Calculations on alpha-germanium monotelluride ([0001] axis strained uniaxially by +1.2%) with RPBE yield a calculated minimum direct band gap of 0.892 eV.
Calculations on hexagonal tungsten carbide (No. 187) (biaxially strained by +3% in the (0001) plane) with PET-OMAD-S (machine-learned potential) yield an energy relative to the unstrained structure of 40.58 meV per atom and a mean in-plane stress σ∥ (positive = tensile) of 20.11 GPa.
Calculations on Ga₅Al₃N₈ (No. 8) (Cm-ordered, unlike-pair fraction 58%) with PBE yield a crystallographic density Dx of 4.960 g/cm3, a ⟨dNN⟩ of 1.921 Å, an a of 11.02 Å, a b-axis length of 6.368 Å, a c-axis lattice parameter of 5.168 Å and a β (conventional cell) of 90.04 °.
Calculations on MgZnO₂ (No. 166) with LDA yield an energy relative to the Cmmm phase (form 1) of -51.79 meV per atom.
With PBE, we obtain for cubic zinc sulphide an orientationally averaged electronic relative permittivity εr,∞ of 5.997, a long-wavelength refractive index n∞ averaged over polarisation directions of 2.449 and an optical anisotropy Δn (ne − no) of 0.000. As measured, it has an electronic permittivity of 5.2 (sphalerite) and a refractive index of 2.37 (zincblende, average index). As measured, ZnS (wurtzite, P63mc) has a size of the birefringence of 0.02.
With PBE, we obtain for CuInO2 (P4mm) an a of 4.001 Å, a c-axis lattice parameter of 3.294 Å, a crystallographic density Dx of 6.626 g/cm3 and a ⟨dNN⟩ of 2.077 Å.
Calculations on KLiNb2O6 (R3) with PBEsol yield a lowest zone-centre optic mode frequency (negative when imaginary) of 43.50 cm-1.
Calculations on Rb5AgSe3 (P-62m) with PET-OMat-S (machine-learned potential) (remark: without LO-TO splitting) yield an ω_max(Γ) of 145 cm-1.
With PET-OMat-S (machine-learned potential), we obtain for Fe7Co6Ni (P2/m) a formation energy of -0.04 eV per atom.
With PBEsol, we obtain for InGaAl2N4 (Cm) (+1% biaxial strain in the (001) plane) a d_max from Al to its first coordination shell of 1.974 Å and a strain perpendicular to the (001) plane of -0.804 %.
With HSE06@PBE, we obtain for Mg₃PAs (No. 67) (biaxially strained by -2% in the (100) plane) a calculated band-gap energy of 1.36 eV.
Calculations on Ti6BSi2 (P-62m) (+1.6% biaxial strain in the (0001) plane) with PBEsol yield an a of 6.835 Å, a c-axis lattice parameter of 3.237 Å, a crystallographic density Dx of 4.492 g/cm3, a ⟨dNN⟩ of 2.491 Å, a shortest bond length from B to its first coordination sphere of 2.300 Å and a d_max from B to its first coordination shell of 2.300 Å. In the lab, unstrained Ti6BSi2 (P-62m) shows a = 6.801, c = 3.338 Å (diffraction).